{"formula": "RbBiF6", "sg": "R-3", "xc": "DFT (r2SCAN)", "mass-specific isochoric heat capacity at 298 K [J/g·K]": 0.422}
{"formula": "SrSc2O4", "sg": "Fd-3m", "xc": "DFT (r2SCAN)", "highest polar LO phonon frequency [cm-1]": 646}
{"formula": "Ba2ZnSi2O7", "sg": "C2/c", "case": "n-type carriers", "xc": "HSE06 with spin–orbit coupling", "absolute Seebeck coefficient S(T = 600 K) at doping level N = 1e+18 cm⁻³ [μV/K]": -473, "absolute Seebeck coefficient S(T = 600 K) at doping level N = 1e+19 cm⁻³ [μV/K]": -278, "absolute Seebeck coefficient S(T = 600 K) at doping level N = 1e+20 cm⁻³ [μV/K]": -110}
{"formula": "CaZnNiF6", "sg": "P42nm", "xc": "r²SCAN+U and HSE06", "static dielectric constant κ": 6.5}
{"formula": "SrZnOTe", "sg": "P63mc", "case": "electrons", "xc": "HSE06 with spin–orbit coupling", "peak thermoelectric power factor per relaxation time at 300 K for a thermopower magnitude of 100 μV/K or more [×10¹⁰ W/(m K² s)]": 1.9}
{"formula": "La2Bi4O9", "sg": "C2", "xc": "DFT (r2SCAN)", "static dielectric constant κ": 39.9}
{"formula": "Cu2HgSnTe2Se2", "sg": "C2", "xc": "r²SCAN+rVV10", "formation enthalpy [eV per atom]": -0.23}
{"formula": "Sr2BiAlS5", "sg": "Cmc21", "case": "hole-type charge carriers", "xc": "HSE06 with spin–orbit coupling", "peak relaxation-time-normalized power factor at 300 K [×10¹⁰ W/(m K² s)]": 12, "peak relaxation-time-normalized power factor at 600 K [×10¹⁰ W/(m K² s)]": 24, "peak relaxation-time-normalized power factor at 900 K [×10¹⁰ W/(m K² s)]": 30}
{"formula": "double perovskite Ca2InSbO6", "case": "for T = 600 K", "xc": "DFT (r2SCAN)", "κ_L along a [W/(m K)]": 2.7, "phonon thermal conductivity along b [W/(m K)]": 2.7, "LTC along the c-axis [W/(m K)]": 2.8}
{"formula": "GaTe", "sg": "R3m", "xc": "r²SCAN+rVV10", "rms thermal displacement of Ga atoms parallel to c at 298 K [angstrom]": 0.129, "298 K rms displacement ⟨u_⊥c²⟩^(1/2) of gallium atoms [angstrom]": 0.114, "rms thermal displacement of Te atoms parallel to c at 298 K [angstrom]": 0.127, "298 K rms displacement ⟨u_⊥c²⟩^(1/2) of tellurium atoms [angstrom]": 0.106}
{"formula": "gamma-lithium beryllium silicate", "xc": "DFT (r2SCAN)", "highest thickness-shear piezoelectric coupling K² [%]": 0.6, "maximum effective transverse piezoelectric coefficient e_31,f [C/m2]": 0.20, "maximum energy harvesting figure of merit [GPa]": 0.62}
{"formula": "Ba3SrRu2O9", "sg": "C2/c", "case": "for T = 300 K", "xc": "DFT (r2SCAN)", "lattice component of thermal conductivity (κ_l) [W/(m K)]": 0.81, "κ_lat without phonon-isotope scattering [W/(m K)]": 0.82, "lattice thermal conductivity at a grain size of 100 nm [W/(m K)]": 0.79, "lattice thermal diffusivity α_L [mm²/s]": 0.37, "volumetric heat capacity at constant volume [MJ/(m³ K)]": 2.19, "heat-capacity-weighted anharmonic phonon linewidth as a percentage of frequency": 6.0}
{"formula": "Bi2Se3 (bismuth selenide)", "sg": "P-3m1", "xc": "r²SCAN+rVV10", "volume [Å3/atom]": 29.6, "observed": "Bi2Se3 (R-3m): volume = 28.38 Å³/atom (diffraction)"}
{"formula": "AgGeF6", "sg": "P-1", "xc": "r²SCAN and HSE06", "electronic part of the relative permittivity (ε_el)": 2.48, "ionic permittivity": 3.48, "RI": 1.57, "linear birefringence": 0.173, "sub-bandgap reflectance": 0.050, "α_el [Å³ per formula unit]": 8.16}
{"formula": "Cu3NbTe3S", "sg": "R3m", "xc": "HSE06 with spin–orbit coupling", "intrinsic electrical conductivity divided by the relaxation time at 900 K [×10¹⁸ per Ω m s]": 0.0015}
{"formula": "Ag4TiTe4", "sg": "I-42m", "case": "for T = 300 K", "xc": "r²SCAN+rVV10", "ω at 50% κ_ph accumulation (100 nm grains) [cm-1]": 21, "ω at 90% κ_ph accumulation (100 nm grains) [cm-1]": 66}